Computed values

| compound | symmetry | case | functional | result | observed |
|---|---|---|---|---|---|
| BaMnP₂O₈ | #12 | (11-2) slab | r2SCAN+U | E_surf 0.74 J m⁻² | - |
| Ga₁₈GdB₅N₂₄ | #1 | (101) slab | DFT-r2SCAN | E_surf 1.43 J m⁻² | - |
| Al₈In₈SbAs₁₅ | #17 | - | r2SCAN+rVV10 | bulk elastic modulus 67 GPa | - |
| MgF2 | Pnma | - | r2SCAN+rVV10 | volume per atom 11.3 Å³ per atom | MgF2 (P42/mnm): volume 10.88 Å³/atom (diffraction) |
| Sn₃PdZr₅ | #193 | - | DFT-r2SCAN | net spin moment 0.00 μB per atom | - |
| MgIn2SnSb4 | I-42m | - | DFT-HSE06 | computed lowest direct bandgap 0.73 eV | - |
| Ta₃AsS₆ | #193 | - | DFT-PBEsol | net spin moment 0.00 μB per atom | - |
| cubic perovskite MgAgF₃ | - | - | r2SCAN+rVV10 | formation energy per atom -2.81 eV/atom | - |